DFT results

TiFe₃Al₂ (P4/mmm, #123) / HSE06 (remark: doubtful: it includes the strain energy of another functional's geometry) / formation energy: 0.00 eV/atom
In₇GaSe₆S₂ (Pm, #6), neutral oxygen interstitial, 32-atom cell, chemical potentials of the pure elements / LDA (remark: doubtful: it includes the strain energy of another functional's geometry) / E_f: -2.56 eV
Rh2Cu5 (P-1), neutral H interstitial, 28-atom cell, Cu-rich / PBEsol / E_f: -0.18 eV
Mn2Fe3Ni3 (P4mm), Co substituting for Ni (next to 4 Fe, 4 Mn and 4 Ni), 1 in 12 / PBEsol (remark: doubtful) / near-Fermi-level density of states (DOS, window half-width ≈ 0.4 eV): 1.088 states/eV per atom / spin polarisation in the vicinity of the Fermi level: 31.38 % / total spin moment ms of the cell: 5.536 Bohr magnetons / largest single-site spin moment (m_max): 2.709 Bohr magnetons
(101)-oriented RbCo₂Se₂ surface (I4/mmm, #139), d_slab = 11.0 Å / HSE06 (remark: doubtful) / valence band maximum below the vacuum level: 3.98 eV
Pb₄SnS₄Se (C2/m, #12), neutral hydrogen interstitial, 30-atom cell, chemical potentials of the pure elements / r2SCAN / E_f: 1.55 eV
(110)-oriented IrPdCuGa surface (F4̄3m, #216), d_slab = 4.2 Å / r²SCAN+SOC (remark: doubtful: it includes the strain energy of another functional's geometry) / surface energy per unit area: 1.71 J/m^2
Ta₂RuCo₃ (P6₃/mmc, #194), neutral tantalum vacancy, 36-atom simulation cell / r2SCAN / near-Fermi-level density of states (DOS, window half-width ≈ 0.4 eV): 1.065 states/eV per atom / spin polarisation in the vicinity of the Fermi level: -20.47 % / total spin moment ms of the cell: 24.87 Bohr magnetons / largest single-site spin moment (m_max): 1.579 Bohr magnetons
FeRhCu₂ (I4̄m2, #119) / HSEsol / net magnetic moment μ: 1.06 Bohr magnetons per atom
Fe₃Rh₄Cu (P4/mmm, #123), cadmium substitutional on copper, 1/4 substitution / PBEsol / near-Fermi-level density of states (DOS, window half-width ≈ 0.4 eV): 0.888 states/eV per atom / spin polarisation in the vicinity of the Fermi level: -7.71 % / total spin moment ms of the cell: 52.41 Bohr magnetons / largest single-site spin moment (m_max): 3.235 Bohr magnetons
LaYBi (P4/nmm, #129) / PET-MAD-S 1.6 (machine-learned potential) / mean atomic volume: 32.2 A^3/atom
SrMg₂Ag₂Sn₂ (R3̄m, #166), neutral interstitial tin, 28-atom cell, chemical potentials of the pure elements / optB88-vdW (remark: doubtful: it includes the strain energy of another functional's geometry) / E_f: 1.65 eV
BaMgPF (P4/nmm, #129) / r2SCAN / lattice parameter a: 4.319 Å / unit-cell edge length c: 9.519 Å; vs experiment: a = 4.31, c = 9.503 Å (LaOAgS-type (1111) tetragonal, 293 K, powder XRD)
MgPd₂Cu, (110) film, thickness ≈ 11 Å, Mn substituted for the outermost Cu / WC / net magnetic moment μ: 0.45 Bohr magnetons per atom
CaAg2GaS4 (I-42m) / LDA / near-Fermi-level density of states (DOS, window half-width ≈ 0.2 eV): 0.293 states/eV per atom
UIrSi₃ (I4mm, #107), neutral silicon antisite on the iridium site, 25-atom simulation cell / r2SCAN / near-Fermi-level density of states (DOS, window half-width ≈ 0.4 eV): 0.526 states/eV per atom / spin polarisation in the vicinity of the Fermi level: 44.80 % / total spin moment ms of the cell: 13.69 Bohr magnetons / largest single-site spin moment (m_max): 2.520 Bohr magnetons
NaTaO₃ (Cmcm, #63), neutral tantalum antisite on the sodium site (4-fold site), 40-atom simulation cell / r2SCAN / average nearest-neighbor outward relaxation at the defect site: -0.259 Å / maximum atomic displacement in the host lattice: 0.309 Å
(112̄0)-oriented Sc₄InBiN₂ surface (P6̄m2, #187), d_slab = 8.2 Å / PBEsol / surface energy per unit area: 1.38 J/m^2
NiBi (Cmcm, #63) / HSE06 / near-Fermi-level density of states (DOS, window half-width ≈ 0.2 eV): 0.440 states/eV per atom / average electron speed at the Fermi level: 7.561 10⁵ m/s
(100)-oriented HoNi₂B₂C surface (I4/mmm, #139), d_slab = 5.2 Å / PBEsol / surface energy per unit area: 2.42 J/m^2
(100)-oriented Pd₃In surface (Pmmn, #59), d_slab = 9.2 Å / PBEsol / surface energy per unit area: 1.41 J/m^2
LaLuO₃ (R3̄, #148) / MACE-MPA-0 (machine-learned potential) / modulus of rigidity (Hill average): 51.53 GPa / Young's modulus (Voigt–Reuss–Hill average): 135.5 GPa / elastic constant C11: 219.2 GPa / elastic constant C12: 109.9 GPa / elastic constant C13: 80.72 GPa / elastic constant C33: 150.6 GPa
(101̄0)-oriented LaRuZn surface (P6̄2m, #189), d_slab = 18.0 Å / PBEsol / surface energy per unit area: 1.22 J/m^2
(100)-oriented Cd₄HgS₅ surface (Imm2, #44), d_slab = 8.3 Å / MS2 / valence band maximum below the vacuum level: 6.03 eV